DFT results

Within DFT-LDA, monoclinic zirconium platinum sulfide (ZrPtS₄) (#10) ([010] axis strained uniaxially by +1.5%) is found to have a mean electron effective mass of 0.44 m_e. A 2D slab of GeSb₂STe₃ (+3% in-plane uniaxial strain perpendicular to the shortest lattice vector, other dimensions fixed) was studied in PET-OMat-S (machine-learned potential), where its energy relative to the unstrained cell equals 2.510 meV/atom and its uniaxial stress, positive in tension equals 1.202 N/m. Within GGA-PBE, BaCu (P63/mmc) is found to have a volume of 36.5 Å³/atom. When Si0.5Ge0.5 (alloy, amorphous) is measured, the optical gap is 1.43 eV (film, hydrogenated a-Si,Ge:H, about 50 at.% Ge, magnetron sputtered, Tauc plot). wurtzite SiGe (P63mc) was studied in HSE06@PBE, where its calculated band gap equals 0.97 eV. Within PW91, orthorhombic tungsten tantalum oxide (WTa₃O₈) (#47) is found to have a formation energy of -2.59 eV/atom. monoclinic NiTi₂S₂Se₂ (#8) ([100] axis strained uniaxially by -2%) was studied in PET-OMat-S (machine-learned potential), where its energy relative to the unstrained cell equals 2.478 meV/atom and its uniaxial stress, positive in tension equals -2.259 GPa. monoclinic zinc cadmium indium selenide (ZnCdIn₄Se₈) (#5) ([001] axis strained uniaxially by +0.5%) was studied in DFT-LDA, where its hole mass (harmonic mean over directions) equals 0.250 m_e. As measured, SiO2 (C2/c) has a volume of 11.38 Å³/atom (diffraction). Within GGA-PBE, coesite (SiO2) (C2/c) is found to have a volume of 11.9 Å³/atom. Within MACE-MPA-0 (machine-learned potential), orthorhombic cobalt nickel silicide (CoNi₂Si₆) (#71) (under biaxial strain of -2.4% in the (001) plane, other dimensions fixed) is found to have an energy relative to the unstrained cell of 22.48 meV/atom and a mean in-plane stress, positive in tension of -12.26 GPa. orthorhombic HfNiGe₂Si₂ (#22) was studied in GGA-PBE, where its longest distance from Ge to its first shell of neighbours equals 2.867 Å. Within RPBE, a 2D slab of titanium tin sulfide (TiSnS₄) is found to have an electron affinity of 6.21 eV. Within r²SCAN, orthorhombic Pb₄SSe₃ (#74) is found to have a formation energy of -0.69 eV/atom. In the lab, Ga2O3 (C2/m) shows a volume of 10.44 Å³/atom (273 K, diffraction). β-Ga₂O₃ (#12) was studied in GGA-PBE, where its volume equals 11.0 Å³/atom. Within GGA-PBEsol, Ta2As3P (Cm) (+2% uniaxial strain along [001]) is found to have a lowest optical phonon at the zone centre (negative if imaginary) of 124.9 cm⁻¹. monoclinic zirconium titanium nitride (ZrTiN₂) (#10) was studied in DFT-LDA, where its density of states within about 0.4 eV of the Fermi level equals 0.370 states/eV per atom. Within PET-OMat-S (machine-learned potential), rhombohedral Ge₃Si₅C₅Sn₃ (#160) (remark: without LO-TO splitting) is found to have a highest zone-center phonon frequency of 747 cm-1. trigonal niobium molybdenum nitride (NbMoN₂) (#164) was studied in MACE-MPA-0 (machine-learned potential), where its lowest optical phonon at the zone centre (negative if imaginary) equals 127.2 cm⁻¹. Within r²SCAN, tetragonal intermetallic PtNiAl₂ (#123) is found to have a volume of 13.1 Å³/atom. Within GGA-PBE, tetragonal scandium iridium silicide (ScIrSi₃) (#107) is found to have a lowest optical phonon at the zone centre (negative if imaginary) of 90.56 cm⁻¹. A 2D slab of Zr₄Se₄TeS₃ was studied in r²SCAN (remark: doubtful), where its electron affinity equals 5.20 eV. Within GGA-PBE, monoclinic Ga₃AlP₃As (#8) (+1% (001) biaxial strain) is found to have a lattice constant a of 13.18 Å, a lattice constant b of 3.974 Å, a lattice constant c of 6.775 Å, a density of 3.846 g/cm³, a mean distance to the nearest neighbour of 2.401 Å and a shortest distance from P to its first shell of neighbours of 2.374 Å. Within MACE-MPA-0 (machine-learned potential), orthorhombic BeSiCO (#24) is found to have a volume of 9.3 Å³/atom. Within rVV10, tetragonal lead zinc fluoride (Pb₂ZnF₆) (#139) (at 5 GPa) is found to have a hole mass (harmonic mean over directions) of 1.192 m_e. monoclinic magnesium zinc oxide (MgZn₃O₄) (#6) (+4.5% shear, axes [100] and [001]) was studied in rigid-ion Morse (force field), where its energy relative to the unstrained cell equals 3.105 meV/atom and its shear stress equals 1.889 GPa. Within r²SCAN, cubic intermetallic Ti₃Cu (#223) is found to have a density of 5.575 g/cm³, a mean distance to the nearest neighbour of 2.563 Å, a lattice constant a of 4.979 Å and a mean distance from the Cu site to its 12 nearest neighbours of 2.783 Å. Within HSE, In3GaN4 (P3m1) (-0.8% uniaxial strain along [0001]) is found to have a calculated smallest direct gap of 0.890 eV. GeSn5N8 (R-3m) was studied in PET-MAD-S 1.6 (machine-learned potential), where its volume equals 12.6 Å³/atom. Within B3LYP, rhombohedral B₂NP (#160) (under biaxial strain of +2% in the (0001) plane, other dimensions fixed) is found to have a calculated band gap of 2.18 eV. tetragonal intermetallic RhCuAl₄ (#123) (at 3 GPa) was studied in GGA-PBEsol, where its volume equals 15.9 Å³/atom. In the lab, Cu (Fm-3m) shows a bulk modulus of 140 GPa (293 K, soft). Within PET-OMat-S (machine-learned potential), cubic Cu (#225) is found to have a bulk modulus of 145 GPa. MgPbO2 (Amm2) was studied in GGA-PBE, where its calculated band gap equals 0.72 eV. monoclinic Pt₃NiGe₂Si₂ (#6) (+3% (100) biaxial strain) was studied in GGA-PBEsol, where its longest distance from Si to its first shell of neighbours equals 2.856 Å and its strain normal to the (100) plane equals -2.897 %.